Calculated properties

ThPt3 [Pm-3m, no. 221], (111) surface by DFT-r2SCAN → WF 4.12 eV
SrCo2GeO6 [P63/m, no. 176] by r2SCAN+U → magnetization M 0.00 μ_B/atom
TiTaFe4Ge2 [P4/mmm, no. 123], double counting: fixed, bands: pbesol, kelvin: 600 by PBEsol+DMFT at 600 K with a fixed double counting → spectral weight on magnetic ions normalised to the total at the poorer edge of the DMFT energy gap, assigned 0 if there is no gap or a broad band sets it 0.00 %
magnesium metasilicate (MgSiO3) [P21, no. 4] by DFT-HSE06 → calculated bandgap energy 6.30 eV [experimental value: MgSiO3 (enstatite, Pbca): band gap 8.8 eV (300 K, normal-incidence specular reflectance)]
YMnInO5 [Pnma, no. 62] by r2SCAN+U → V/N 12.0 Å3/atom
Na3MoN3 [Cmc21, no. 36] by DFT-r2SCAN → incompressibility 54 GPa
ZrV2S5 [C2/m, no. 12] by r2SCAN+rVV10 → V/N 19.0 Å3/atom
Y2HfSi [I4/mmm] by DFT-r2SCAN → E_f -0.25 eV/atom
NaLi2Mn4N3S [P4mm, no. 99], (111) surface by DFT-r2SCAN (remark: perhaps lowered by a distortion) → specific surface energy 0.40 J/m^2
Na6Mn2GaO3F7 [P3m1, no. 156] by r2SCAN+U → modulus of rigidity 22 GPa, Young modulus 60 GPa
Cu3CdSbS5 [P-4, no. 81] by r2SCAN+rVV10 → E_f -0.39 eV/atom
GeS2 [I-42d] by r2SCAN+rVV10 → incompressibility 21 GPa [experimental value: GeS2 (amorphous): bulk modulus 13.5 GPa]
LaCd2 [P6/mmm], (10-11) surface by DFT-r2SCAN → specific surface energy 0.78 J/m^2
Li3In2Se4F [Cm, no. 8] by DFT-r2SCAN → V/N 22.8 Å3/atom
β-KFeSiO4, start: r²SCAN by spin-polarised G₀W₀@r2SCAN → lowest empty d level relative to the conduction band minimum (G0W0 on top of r²SCAN) 0.00 eV
RbNa(NO3)2 [Pc, no. 7] by DFT-r2SCAN → V/N 15.0 Å3/atom
Li6Mn2ON2S [P-1] by DFT-r2SCAN → maximum on-site magnetic moment 3.07 Bohr magnetons, μ0M 0.00 T, absolute spin polarisation at the Fermi level 0.00 %, energy of the lowest non-ferromagnetic order relative to the ferromagnetic state -333 meV per magnetic atom
CuFeRh2O5 [Cmc21, no. 36] by r2SCAN+U+rVV10 → calculated bandgap energy 0.60 eV
Al3CrO6 [P-31c] by r2SCAN+U → calculated bandgap energy 3.09 eV
RaRhCuH6 [P1, no. 1] by DFT-r2SCAN → V/N 12.6 Å3/atom
Mn3Fe [P4/mmm, no. 123], (221) surface by DFT-r2SCAN → specific surface energy 2.04 J/m^2
Co9Al [P4/m, no. 83] by DFT-r2SCAN → modulus of rigidity 101 GPa, Young modulus 258 GPa
AlV2O4 [Cm, no. 8] by a test of r2SCAN+U's magnetic order (no splitting calculated) (remark: not an altermagnet) → average altermagnetic splitting ⟨ΔE⟩ from HSE06 0.000 eV
magnesium metagermanate (MgGeO3) [Cc, no. 9] by DFT-r2SCAN → V/N 13.9 Å3/atom [experimental value: MgGeO3 (C2/c): volume 10.88 Å³/atom (293 K, diffraction)]
Mg2MnRuN4 [I-4, no. 82] by DFT-r2SCAN → density 4.38 g/cm^3, energy relative to competing phases 226 meV/atom, crystal binding energy relative to isolated atoms 4.41 eV/atom, DOS at the Fermi level 0.04 per eV per atom
SrCaFeNbO6 [C2/c] by DFT-r2SCAN → maximum on-site magnetic moment 3.84 Bohr magnetons, μ0M 0.00 T, energy of the lowest non-ferromagnetic order relative to the ferromagnetic state -185 meV per magnetic atom
MnCoAl [P4mm, no. 99] by DFT-r2SCAN → incompressibility 115 GPa
LiBaSr2Sc2GaAs2O5 [Imma] by DFT-r2SCAN → E_f -2.64 eV/atom
Na2CrMoO4 [P2/m, no. 10] by r2SCAN+U → density 4.89 g/cm^3, energy relative to competing phases 13 meV/atom
Ga2RuO5 [C2/c, no. 15] by DFT-r2SCAN → magnetization M 0.00 μ_B/atom
La2Mg3N4 [P21/m, no. 11] by DFT-r2SCAN → V/N 14.9 Å3/atom
Th2SbN [P4/nmm, no. 129] by DFT-r2SCAN → E_f -1.35 eV/atom